DFT results

When rock-salt muriate of potash (space group Fm-3m) is calculated with vdW-DF-cx, the longitudinal speed of sound is 3.88 km/s, the transverse speed of sound is 2.21 km/s and the Debye temperature is 225 K. When it is measured, the longitudinal speed of sound is 3.92 km/s (298 K), the transverse speed of sound is 2.187 km/s (rock salt, 295 K, Hill average from single-crystal elastic constants, ultrasonic pulse) and the Debye temperature is 235 K (cubic).
When triclinic La<sub>4</sub>Cu<sub>6</sub>MnS<sub>10</sub> (space group P-1) is calculated with revTPSS, the lattice constant a is 6.495 Å, the lattice constant b is 7.295 Å, the lattice constant c is 8.803 Å, the cell angle α is 83.20 degrees, the cell angle β is 74.07 degrees and the cell angle γ is 89.77 degrees.
When BaMn2As2 (space group I4/mmm) is calculated with LAK, the longitudinal speed of sound is 3.91 km/s, the transverse speed of sound is 2.22 km/s and the Debye temperature is 247 K. As measured, BaMn2As2 (I4/mmm) has a Debye temperature of 246 K (tetragonal ThCr2Si2-type, calorimetric, low-temperature heat capacity).
When barium metal-I is calculated with revTPSS, the volume is 61.6 Å³ per atom. As measured, it has a volume of 63.44 Å³/atom (300 K, diffraction).
We ran PBE+D3 on monoclinic potassium metasilicate (space group P2<sub>1</sub>/c) and found that its volume is 16.7 Å³ per atom. In experiments on K2SiO3 (P21/c), the volume is 16.80 Å³/atom (diffraction).
When tetragonal Mn<sub>15</sub>Si<sub>26</sub> (space group I-42d) is calculated with HSEsol (remark: in its own antiferromagnetic order), the net moment is 0.00 μB per atom.
We ran r2SCAN+D3 on cubic strontium dinitrate (space group Pa-3) and found that its bulk modulus is 39 GPa. In the lab, it shows a bulk modulus of 33.7 GPa (at 293 K).
When AlB2-type tantalum diboride (space group P6/mmm) is calculated with B3LYP, the isotropic shear modulus is 185 GPa, the isotropic Young's modulus is 462 GPa, the isotropic Poisson's ratio is 0.247, the elastic constant C11 is 596 GPa, the elastic constant C12 is 137 GPa and the elastic constant C13 is 216 GPa. When it is measured, the shear modulus is 228 GPa (powder) and the Young's modulus is 551 GPa (powder).
When HfGeO4 (space group I41/a) is calculated with DFT (r2SCAN), the calculated least direct gap is 5.14 eV.
We ran DFT-PBE on C15 GdIr<sub>2</sub> and found that its energy of formation is -0.78 eV per atom. When it is measured, the formation enthalpy is -0.71 eV/atom (powder, direct synthesis calorimetry).
When hexagonal YNiAl (space group P-62m) is calculated with BLYP, the energy of formation is -0.68 eV per atom.
We ran BLYP on cubic tantalum monocarbide and found that its energy of formation is -0.51 eV per atom. In experiments on TaC (Fm-3m), the formation enthalpy is -146.5 kJ/mol (298 K).
We ran DFT (r2SCAN) on vulcanite copper(II) telluride and found that its longitudinal speed of sound is 2.29 km/s, its transverse speed of sound is 1.32 km/s and its Debye temperature is 140 K.
When hexagonal Yb<sub>2</sub>Ni<sub>12</sub>P<sub>7</sub> (space group P-6) is calculated with r2SCAN+D3, the lattice constant a is 8.937 Å and the lattice constant c is 3.603 Å. Experiment gives it a = 9.051, c = 3.658 Å (diffraction).
When mixed-valence perovskite CsAuCl<sub>3</sub> is calculated with RPBE, the lattice constant a is 8.106 Å and the lattice constant c is 11.952 Å. In the lab, CsAuCl3 (I4/mmm) shows a = 7.49, c = 10.87 Å (tetragonal perovskite superlattice).
When monoclinic CsSbSe<sub>2</sub> (space group P2<sub>1</sub>/c) (at the r2SCAN+rVV10 geometry) is calculated with QSGW with the vertex, the calculated band gap is 2.51 eV.